[DFT-LDA] hexagonal RuIr in P-6m2: density of states within about 0.2 eV of the Fermi level = 0.915 states/eV per atom, mean Fermi velocity = 5.396 10⁵ m/s
[PBEsol+D3] cubic indium monophosphide(110) surface in F-43m, film thickness 4.2 Å: electron affinity = 3.53 eV; vs experiment: electron affinity 4.4 eV ((110) face, derived from the photoelectric threshold)
[LAK] trigonal Al2NP(11-20) surface in P3m1, film thickness 6.9 Å: ionization energy = 5.60 eV
[PBE+D3(BJ)] GaSbTe3 in R3m, sheet, 1 layer: cleavage energy = 0.51 J/m²
[PBE+D3(BJ)] tetragonal stannic selenide in I-42d: calculated band gap = 1.30 eV; vs experiment: SnSe2 (trigonal, P-3m1): band gap 0.97 eV
[GGA-PBEsol] elemental magnesium, (10-11) thin film, roughly 11 Å in thickness, outermost Mg sites occupied by Cd: calculated band gap = 0.00 eV
[GGA-PBEsol] monoclinic ordered Ge2.5Si0.5N4 in Pm, S_N (site 2 of 8), substituted fraction x = 1/16: calculated widest gap near the Fermi level = 1.552 eV, calculated gap between filled and empty levels = 0.000 eV
[optB88-vdW] trigonal Ti2HfCN2(10-10) surface in P-3m1, film thickness 10.7 Å: work function = 3.79 eV
[HSE06@PBE] orthorhombic ordered CaMg0.5Cd0.5NI in Cmm2: calculated band gap = 1.67 eV
[MACE-MPA-0 (machine-learned potential)] MoGeSi in Pnma, (100) surface, 9.3 Å film: surface energy = 1.77 J/m²
[WC] rhombohedral potassium metaniobate in R3m, W_Nb, substituted fraction x = 1/7 (remark: doubtful: it includes the strain energy of another functional's geometry): substitution energy = 1.47 eV
[RPBE] orthorhombic ordered W0.5Mo0.5(010) surface in Cmmm, film thickness 11.1 Å: density of states within about 0.2 eV of the Fermi level = 0.729 states/eV per atom
[GGA-PBEsol] monoclinic HfInC2 in P2/m: formation energy = 0.38 eV per atom
[DFT-LDA] In3P2As in Imm2, (100) surface, 6.3 Å film: surface energy = 0.77 J/m²
[GGA-PBEsol] W2Mo in Fmmm, (001) surface, 6.7 Å film (remark: doubtful: it includes the strain energy of another functional's geometry): surface energy = 3.61 J/m²
[GGA-PBE] orthorhombic Hg2ZnTe3(010) surface in Imm2, film thickness 6.9 Å: mean distance to the nearest neighbour = 2.733 Å, distance between the film's outermost nuclei = 4.740 Å, shortest distance between two atoms = 2.677 Å
[GGA-PBEsol] monoclinic ordered Ga0.5Al0.5P in Pm, V_Ga^0 (site 3 of 3), simulation box of 24 atoms: mean outward shift of the defect site's first shell of neighbours = -0.084 Å, largest shift of a host atom = 0.156 Å
[WC] HfZrO4 in P-4m2, N substituting for O (10-fold site), 12.5% N: calculated widest gap near the Fermi level = 1.618 eV, calculated gap between filled and empty levels = 0.291 eV
[GGA-PBEsol] monoclinic ordered In0.5Ga0.5AlO3 in Cm: electron effective mass = 0.29 electron masses
[LAK] Hf4ZrN5 in R-3m, neutral N vacancy (site 3 of 3), 30-atom cell, from the pure elements (remark: doubtful: it includes the strain energy of another functional's geometry): formation energy = 3.36 eV
[GGA-PBEsol] α-bismuth iron oxide, F_i^0, simulation box of 30 atoms (remark: doubtful): calculated widest gap near the Fermi level = 0.313 eV, calculated gap between filled and empty levels = 0.313 eV
[GGA-PBEsol] PtNiSi in I-4m2, (100) surface, 7.8 Å film: surface energy = 1.77 J/m²
[r2SCAN meta-GGA] InAlSb2 in P-4m2, Ge substituting for Sb, 1 in 16: substitution energy = 0.91 eV
[GGA-PBE] Mg2Zn in C2/c: shortest distance between two atoms = 2.918 Å
[PBEsol+U] rhombohedral TiRu3O8 in R-3, H_i^0, simulation box of 24 atoms: density of states within about 0.4 eV of the Fermi level = 0.610 states/eV per atom
[GGA-PBE] trigonal PtSeTe in P3m1: volume = 23.6 Å³ per atom
[r2SCAN meta-GGA] SiGe in P21: volume = 19.5 Å³ per atom
[GGA-PBEsol] orthorhombic Mn2GaB(010) surface in Pmn21, film thickness 19.4 Å: mean distance to the nearest neighbour = 2.106 Å, distance between the film's outermost nuclei = 17.35 Å, shortest distance between two atoms = 1.994 Å
[SevenNet-l3i5 (machine-learned potential)] orthorhombic FePd2Pt in Fmmm: bulk modulus = 202 GPa
[GGA-PBE] ordered ZrTe0.5S0.5Se, two-dimensional crystal: lattice constant a = 3.800 Å, mean distance to the nearest neighbour = 2.666 Å, height between the outermost atoms = 3.504 Å, mean distance from S to its 3 nearest neighbours = 2.565 Å, mean distance from Te to its 3 nearest neighbours = 2.937 Å
[GGA-PBE] diamond cubic elemental tin(110) surface, H-passivated thin film, t = 11.8 Å: ionization energy = 4.54 eV
[MACE-MPA-0 (machine-learned potential)] rhombohedral GST-124 in R-3m, V_Te^0 (next to 3 Ge and 3 Te), 28-atom simulation cell, with respect to the elemental phases: formation energy = 0.25 eV